DFT results

[r2SCAN meta-GGA] monoclinic PdHfGe (space group P2_1/m, no. 11): volume = 17 Å³/atom
[r2SCAN meta-GGA] orthorhombic InAu6Ag5 (space group Immm, no. 71): volume = 18 Å³/atom
[r2SCAN+U] Ba2CrO4 (space group Pnma): volume = 17 Å³/atom; vs observed: Ba2CrO4 (Pna21): volume 16.76 Å³/atom (diffraction)
[r2SCAN+rVV10] monoclinic C8H4Br6 (space group C2/c, no. 15): volume = 17 Å³/atom; vs observed: volume 17.36 Å³/atom (103 K, diffraction)
[r2SCAN meta-GGA] orthorhombic OsMo2B2 (space group Pnnm, no. 58): volume = 11 Å³/atom
[r2SCAN meta-GGA] tetragonal Ni4ZrGe2 (space group P4_2/mnm, no. 136): volume = 13 Å³/atom
[r2SCAN+rVV10] trigonal MoW2Te4Se2 (space group P3m1, no. 156): volume = 25 Å³/atom
[r2SCAN meta-GGA] hexagonal MnMg6N5 (space group P6_3/mcm, no. 193): volume = 12 Å³/atom